First-principles data

C24H18Cl4N2O8 [P-1, No. 2]
functional: r2SCAN+rVV10
distance between the nearest hydrogen and oxygen atoms: 1.03 Å
distance between the nearest hydrogen and nitrogen atoms: 1.04 Å
distance between the nearest carbon and hydrogen atoms: 1.08 Å
distance between the nearest carbon and oxygen atoms: 1.22 Å
minimum C–C interatomic distance: 1.36 Å
distance between the nearest carbon and chlorine atoms: 1.72 Å

CsK2PtO2 [Pnnm, No. 58]
functional: r2SCAN+rVV10
electron effective mass along b: 7.7 m_e
electron m* (∥ c): 9.6 m_e
conduction-band effective mass along a: 11 m_e

BiMgF5 [P2_1/c, No. 14]
functional: DFT (r2SCAN)
calculated E_g^dir: 5.55 eV
calculated band gap including spin-orbit coupling: 4.95 eV

Sr2In7 [P-3m1, No. 164]
functional: DFT (r2SCAN)
mean net atomic charge of Sr from Bader analysis: 1.35 e
mean net atomic charge of In from Bader analysis: -0.38 e

NiPtZn6 [Fmmm, No. 69]
functional: DFT (r2SCAN)
hyperbolic spectral bandwidth Δ(ħω): 0.00 eV
average interband contribution to Im(ε) in the 800–2500 nm range: 36

Cu2GeTe2Se [Imm2]
functional: r2SCAN+rVV10
volume: 24.6 Å^3/atom

CsCuF3 [I4/mcm, No. 140]
functional: DFT (r2SCAN)
volume: 16.4 Å^3/atom

FeVO4 [I-4]
functional: r2SCAN+U
volume: 21.7 Å^3/atom
observed: FeVO4 (Cmcm): volume 11.86 Å³/atom (diffraction)

CdCoSnO4 [Imma, No. 74]
functional: hybrid DFT (HSE06)
calculated bandgap: 1.85 eV

RbNa3Ag2Bi2 [Pm]
functional: r2SCAN+rVV10
m_h* along b: 0.25 m_e
effective mass of holes in the [101] direction: 1.6 m_e
hole mass along an axis tilted 8° from [10−1]: 2.7 m_e

Ca2Au4Ga3Al [P-4m2, No. 115]
functional: DFT (r2SCAN)
Fermi-level DOS including spin-orbit effects: 0.38 per eV per atom

C16H16N2OS [P-1]
functional: r2SCAN+rVV10
mean net atomic charge of C from Bader analysis: 0.13 e
mean net atomic charge of H from Bader analysis: 0.11 e
mean net atomic charge of O from Bader analysis: -1.21 e
mean net atomic charge of N from Bader analysis: -1.32 e
mean net atomic charge of S from Bader analysis: 0.01 e